Calculated properties

Crystal  Space group  experimental value  Theory  E$_{f}$ [eV atom⁻¹]
chromium dichloride  Pnnm, orthorhombic  formation enthalpy -94.56 kcal/mol (298 K)  optB88-vdW  -1.19
Hf$_{5}$Sn$_{3}$  P6$_{3}$/mcm, hexagonal  -  r2SCANh  -0.46
HT-lithium cobalt dioxide  -  formation enthalpy -679.6 kJ/mol (powder, 300 K)  revPBE+D3  -1.50
Be$_{3}$Mn$_{4}$Si$_{3}$O$_{12}$S  P-43n, cubic  -  r2SCAN+D4  -2.65